Computed values

Q: What does PBEsol give for a (11-20)-oriented surface of InAlGaP3 (P3m1, #156) (film thickness 9.9 Å)?
A: The surface energy γ is 0.8 J m-2.

Q: What does PBEsol give for a (1 0 0)-oriented surface of NiCoBaAs2 (I-4m2, #119) (film thickness 7.9 Å)?
A: The mean density of states in a window of roughly ±0.2 eV centred on EF is 0.669 states/eV per atom.

Q: What does PET-OMat-S (machine-learned potential) give for the neutral point defect Zn_Te (site 5 of 6) in Zn4HgCdTe6 (P3m1, #156) (36 atoms per supercell, pure elements as reference)?
A: The energy of formation is 2.1 eV.

When Sc (P63/mmc) is measured, a = 3.309, c = 5.273 Å (α, hcp) and the density is 3 g/cm³ (α, 300 K).
Q: What does PBEsol give for hcp Sc (P63/mmc, #194)?
A: The cell length a is 3.275 Å, the lattice constant c is 5.077 Å, the ρ is 3.166 g/cm^3, the mean nearest-neighbour distance is 3.165 Å and the avg. distance from Sc to its 12 NNs is 3.220 Å.

Task: estimate the PBE result for the neutral point defect V_Al in AlPt3 (I4/mcm, #140) (in the platinum-rich limit, using a cell of 32 atoms).
Answer: energy of formation 1.0 eV

Task: estimate the PBEsol result for a (1 0 0)-oriented surface of alpha-MgH2 (P42/mnm, #136) (film thickness 6.7 Å).
Answer: electron affinity χ 2.9 eV

Q: What does PBE give for a (1 1 0)-oriented surface of CsCl-type AlPt (film thickness 8.7 Å)?
A: The mean density of states in a window of roughly ±0.2 eV centred on EF is 0.370 states/eV per atom.

Q: What does PBE+D3 give for the point defect S_As (site 5 of 6) in AlGa2As3 (Cm, #8) (8.33% S doping) (remark: doubtful)?
A: The total magnetization of the cell is 0.000 Bohr magnetons and the maximum local spin moment is 0.000 Bohr magnetons.

As measured, Rb3Sb (P63/mmc) has an ionisation energy of 2.2 eV (film, effective photoemission threshold of photocathode).
Task: estimate the PBEsol result for the (0001) surface of hexagonal Rb3Sb (P63/mmc) (22.3 Å film).
Answer: VBM depth below vacuum 2.1 eV

Measurements on Pb4SnSe4Te (alloy, Fm-3m) find a band gap of 0.14 eV (300 K, handbook value).
Q: What does vdW-DF2 give for Pb4SnSe4Te (R3m)?
A: The computed Eg is 0.4 eV.

Task: estimate the PBE result for Na4Br3F (Pm-3m, #221).
Answer: mean atomic volume 25 Å³/atom

Task: estimate the WC result for a sheet of HfSTe (remark: doubtful).
Answer: work function 4.8 eV

Q: What does PBE give for the point defect Hf_Ta in Co6TaTi (P4/mmm, #123) (substitution level 1/4) (remark: doubtful: it includes the strain energy of another functional's geometry)?
A: The ΔE_sub is 0.3 eV.

In experiments on PtCs2C2 (P-3m1), the volume is 28.71 Å³/atom (diffraction).
Q: What does PBE give for PtCs2C2 (P-3m1, #164)?
A: The mean atomic volume is 30 Å³/atom.

Q: What does PBE give for PbSiGe2 (Pmm2, #25)?
A: The cell length a is 4.206 Å, the unit-cell edge length b is 4.246 Å and the lattice constant c is 6.090 Å.

Q: What does LAK give for the point defect Nb_Ta (site 2 of 3) in Ta2HfC3 (P2/m, #10) (25% Nb doping)?
A: The mean density of states in a window of roughly ±0.4 eV centred on EF is 0.263 states/eV per atom.

Q: What does HSE06@PBE give for a (0 1 0)-oriented surface of ZnHgCdS3 (Cm, #8) (film thickness 8.1 Å)?
A: The computed Eg is 2.3 eV.

Q: What does HSE06+D3(BJ) give for GaAlN2 (P3m1)?
A: The computed max. energy gap near EF is 4.231 eV and the computed E_gap (HOMO-LUMO) is 4.231 eV.

Q: What does PBEsol give for a (0 1 0)-oriented surface of WHfO4 (Cmmm, #65) (film thickness 3.5 Å)?
A: The work function is 4.8 eV.

Q: What does LDA give for ZrHf (P-3m1, #164) (remark: doubtful: it includes the strain energy of another functional's geometry)?
A: The mixing enthalpy (reference states: Zr and Hf, both in space group P6/mmm) is -1.295 meV per atom.

As measured, YNi2Si2 (I4/mmm) has a volume of 14.97 Å³/atom (diffraction).
Task: estimate the r²SCAN result for YNi2Si2 (I4/mmm).
Answer: mean atomic volume 15 Å³/atom

Q: What does PET-OMAD-S (machine-learned potential) give for In5Ga2AlP8 (Pm)?
A: The mean atomic volume is 23 Å³/atom.

Task: estimate the r²SCAN result for Sn substituting for Ga in Al3GaN4 (Pm-3m) (1 in 4) (remark: doubtful).
Answer: total magnetization of the cell 0.273 Bohr magnetons and maximum local spin moment 0.058 Bohr magnetons

Q: What does PET-MAD-S 1.6 (machine-learned potential) give for a (1 0 0)-oriented surface of MoWGe2Si2 (C2/m, #12) (film thickness 16.2 Å)?
A: The surface energy γ is 1.6 J m-2.